## Cs7Rb(PF6)8 in R-3
r2SCAN0 results
volume: 16.4 Å³/atom

## spinel zinc gallium oxide in Fd$\bar{3}$m, cubic
DFT-HSE06 results
calculated min. direct gap: 4.60 eV
ρ$_{calc}$: 6.17 g/cc
formation energy with respect to competing phases: -51 meV/atom
expt.: density 6.15 g/cm³

## K$_{2}$VO$_{2}$(AsO$_{4}$) in P1, triclinic
r2SCAN+rVV10 results
ρ$_{calc}$: 3.23 g/cc
formation energy with respect to competing phases: 21 meV/atom
cohesive energy of the solid: 4.81 eV/atom

## manganese monoselenide in R32, rhombohedral
DFT-PBE results
maximum local moment m$_{max}$: 4.14 μB
net magnetization: 0.00 T
energy of the lowest non-ferromagnetic order relative to the ferromagnetic state: -123.9 meV per magnetic atom

## V6SnSi in Pm-3
DFT-PBE results
net spin moment: 0.00 μB per atom

## NiFe(PO$_{4}$)F in C2/c, monoclinic
PBE+U results
maximum local moment m$_{max}$: 3.45 μB
net magnetization: 0.00 T
energy of the lowest non-ferromagnetic order relative to the ferromagnetic state: -11 meV per magnetic atom

## TlBa2O3F in P4/nmm
DFT-r2SCAN results
calculated bandgap: 0.49 eV

## MnB$_{2}$O$_{4}$ in Pc, monoclinic
r2SCAN+U results
volume: 8.8 Å³/atom

## Heusler Co$_{2}$TiSn in Fm$\bar{3}$m, cubic
DFT-r2SCAN results
formation energy per atom: -0.37 eV/atom
expt.: formation enthalpy -154 kJ/mol (powder, 298 K, high-temperature direct synthesis calorimetry)

## Rb$_{5}$KS$_{3}$ in Pnma, orthorhombic
r2SCAN+rVV10 results
net spin moment: 0.00 μB per atom

## PrPt$_{2}$B in P6$_{2}$22, hexagonal
DFT-PBE results
remark: 4f moments left out
net spin moment: 0.00 μB per atom

## AcSn2Br7 in P21/m
DFT-HSE06 results
calculated min. direct gap: 3.44 eV

## Na$_{11}$Zr$_{8}$Ti$_{2}$S$_{24}$ in C2/m, monoclinic
DFT-PBEsol results
remark: the magnetic order is undecided
net spin moment: 0.06 μB per atom

## ordered Na$_{0.5}$Li$_{0.5}$TaS$_{2}$ in Pnnm, orthorhombic
DFT-r2SCAN results
bulk elastic modulus: 89 GPa

## As2 Cs1 Sb1 Zn4 in P4/mmm, tetragonal
DFT-r2SCAN results
volume: 24.7 Å³/atom

## SrGe$_{2}$Br$_{4}$ in P$\bar{3}$m1, trigonal
r2SCAN+rVV10 results
net spin moment: 0.00 μB per atom

## LaNiZn4 in P-6m2
DFT-r2SCAN results
net spin moment: 0.00 μB per atom

## BaMnIrO$_{6}$ in Ima2, orthorhombic
r2SCAN+U results
volume: 13.5 Å³/atom

## iron monosilicide in I$\bar{4}$m2, tetragonal
DFT-r2SCAN results
net spin moment: 0.00 μB per atom
expt.: FeSi (phase not stated): saturation moment per atom 0.1 μB (5 K, disordered alloy, per Fe atom, magnetisation measurements)

## K$_{2}$CuAuBr$_{6}$ in P2$_{1}$/c, monoclinic
DFT-HSE06 results
calculated bandgap: 0.78 eV

## La$_{2}$PuCu$_{2}$ in P4/mbm, tetragonal
DFT-PBE results
volume: 25.6 Å³/atom

## Sc$_{3}$ZrAs$_{3}$S in P4/mmm, tetragonal
DFT-r2SCAN results
formation energy per atom: -1.66 eV/atom

## YInSe$_{2}$Br$_{2}$ in Pmm2, orthorhombic
DFT-HSE06 results
calculated min. direct gap: 1.70 eV

## plutonium(III) oxyfluoride in P4/nmm, tetragonal
DFT-r2SCAN results
formation energy per atom: -3.82 eV/atom